{"formula": "ordered In0.5Ga0.5Te", "sg": "P-6m2, No. 187", "xc": "GW (G0W0 from PBE)", "remark": "doubtful: the step to a band edge, which was taken from another method's bands, may not hold here", "theoretical band gap [eV]": 0.78}
{"formula": "ordered Sn0.5Ge0.5O", "sg": "P4/nmm, No. 129", "case": "under biaxial strain of -1.5% in the (001) plane", "xc": "LDA", "volume [Å³ per atom]": 14.6}
{"formula": "MgGeO3", "sg": "Cm, No. 8", "case": "+1% uniaxial deformation along [100]", "xc": "GGA-PBEsol", "energy relative to the unstrained cell [meV/atom]": 0.269, "uniaxial stress, positive in tension [GPa]": 1.007}
{"formula": "BaSrTi2O6", "sg": "P4/mmm, No. 123", "case": "under biaxial strain of -1.5% in the (001) plane", "xc": "rigid-ion Morse (force field)", "volume [Å³ per atom]": 12.3}
{"formula": "ScGeSe2I", "sg": "I-4m2", "xc": "MACE-MPA-0 (machine-learned potential)", "formation energy [eV per atom]": -0.83}
{"formula": "Li3Cu4NbO8", "sg": "C2/m", "xc": "GGA-PBEsol", "lattice constant a [Å]": 10.84, "lattice constant b [Å]": 5.655, "lattice constant c [Å]": 5.830, "density [g/cm³]": 5.386, "mean distance to the nearest neighbour [Å]": 1.986, "β of the conventional cell [°]": 121.2}
{"formula": "Sr2ZrSnO6", "sg": "P4/mcc, No. 124", "xc": "HSE03", "remark": "doubtful: it includes the strain energy of another functional's geometry", "energy relative to the I4/m order [meV/atom]": 7.811}
{"formula": "K2CuLaCl6", "sg": "Fm-3m, No. 225", "xc": "PBEsol+D3(BJ)", "theoretical smallest direct gap [eV]": 2.508}
{"formula": "AlAs", "xc": "GGA-PBEsol", "mean electron effective mass [electron masses]": 0.31, "experimental value": "electron mass 0.71 m_e (zinc blende, density-of-states)"}
{"formula": "ordered Ga0.2Al0.8Sb", "sg": "R3m, No. 160", "case": "under biaxial strain of +0.75% in the (0001) plane", "xc": "LDA", "mean electron effective mass [electron masses]": 0.07}
{"formula": "BeS", "sg": "P63/mmc, No. 194", "xc": "GGA-PBEsol", "lowest optical phonon at the zone centre (negative if imaginary) [cm⁻¹]": -171.0, "mean electronic relative permittivity": 9.307, "long-wavelength refractive index (mean over directions)": 3.051, "birefringence (extraordinary less ordinary index)": 0.149}
{"formula": "zinc-blende HfC", "case": "pressurized to 12 GPa", "xc": "rev-vdW-DF2", "theoretical band gap [eV]": 0.21}
{"formula": "PrCu3C2", "sg": "P6/mmm", "xc": "GGA-PBE", "formation energy [eV per atom]": 0.60}
{"formula": "Lu2FeB4", "sg": "Ibam, No. 72", "xc": "GGA-PBE", "net magnetic moment [μB per atom]": 0.25}
{"formula": "Ta3VO10", "sg": "Pm, No. 6", "case": "-2% uniaxial deformation along [100]", "xc": "PET-OMat-S (machine-learned potential)", "energy relative to the unstrained cell [meV/atom]": 6.489, "uniaxial stress, positive in tension [GPa]": -8.694}
{"formula": "Cs", "sg": "Im-3m, No. 229", "xc": "MACE-MPA-0 (machine-learned potential)", "volume [Å³ per atom]": 138.7, "experimental value": "volume 110.45 Å³/atom (5 K, diffraction)"}
{"formula": "ScInY2O6", "sg": "R3, No. 146", "case": "under biaxial strain of -2% in the (10-10) plane", "xc": "GGA-PBEsol", "energy relative to the unstrained cell [meV/atom]": 7.583, "mean in-plane stress, positive in tension [GPa]": -4.440}
{"formula": "NiAs-type MoN", "case": "+4.5% (0001) biaxial strain, out-of-plane dimension fixed", "xc": "r²SCAN", "theoretical band gap [eV]": 0.00, "experimental value": "unstrained MoN (phase not stated): band gap 0 eV (a metal, no gap)"}
{"formula": "RhCo", "sg": "R-3m, No. 166", "xc": "PET-OMat-S (machine-learned potential)", "formation energy [eV per atom]": 0.07}
{"formula": "ordered Si0.5Ge0.5", "sg": "Pmm2, No. 25", "case": "under biaxial strain of -1.5% in the (001) plane", "xc": "PET-MAD-S 1.6 (machine-learned potential)", "volume [Å³ per atom]": 21.0}
{"formula": "ordered In0.75Al0.25N", "sg": "Pm, No. 6", "case": "uniaxial strain ∥ [100]: +2%, transverse dimensions constant", "xc": "GGA-PBEsol", "energy relative to the unstrained cell [meV/atom]": 4.407, "uniaxial stress, positive in tension [GPa]": 5.178}
{"formula": "TiCd2", "sg": "P63/mmc, No. 194", "xc": "LAK", "density of states within about 0.4 eV of the Fermi level [states/eV per atom]": 0.530, "spin polarisation near the Fermi level [%]": 5.82, "largest spin moment on one atom [μB]": 1.168}
{"formula": "Ga3As2Sb", "sg": "P3m1, No. 156", "xc": "GGA-PBEsol", "formation energy [eV per atom]": -0.22}
{"formula": "ScLaBiFeO6", "sg": "R3, No. 146", "case": "+2.4% (0001) biaxial strain, out-of-plane dimension fixed", "xc": "GGA-PBEsol", "theoretical band gap [eV]": 0.93}
{"formula": "HgZn5Se6", "sg": "Pm, No. 6", "xc": "r²SCAN", "mean electron effective mass [electron masses]": 0.10}
{"formula": "Sr2HfRuO6", "sg": "P4/mbm, No. 127", "xc": "LDA", "density [g/cm³]": 7.479, "mean distance to the nearest neighbour [Å]": 2.095, "lattice constant a [Å]": 5.512, "lattice constant c [Å]": 8.049}
{"formula": "TiMoN2", "sg": "P-3m1, No. 164", "xc": "LDA", "mean Fermi velocity [10⁵ m/s]": 3.726}
{"formula": "SrCoZn2Al2", "sg": "Pmma, No. 51", "xc": "GGA-PBE", "lattice constant a [Å]": 7.922, "lattice constant b [Å]": 3.990, "lattice constant c [Å]": 7.265}
{"formula": "RbOs2O6", "sg": "Fd-3m", "case": "-1.5% uniaxial strain along [001]", "xc": "GGA-PBE", "density of states within about 0.4 eV of the Fermi level [states/eV per atom]": 0.600}
{"formula": "GeSe", "case": "2D slab, biaxial in-plane strain ε = +1.5%", "xc": "LDA", "ionization potential [eV]": 4.67}
{"formula": "HoNiAl4", "sg": "Cmcm, No. 63", "xc": "GGA-PBE", "formation energy [eV per atom]": -0.55}
{"formula": "CoFePt2Ni4", "sg": "Pmmm, No. 47", "case": "+1.6% (001) biaxial strain, out-of-plane dimension fixed", "xc": "GGA-PBE", "net magnetic moment [μB per atom]": 1.04}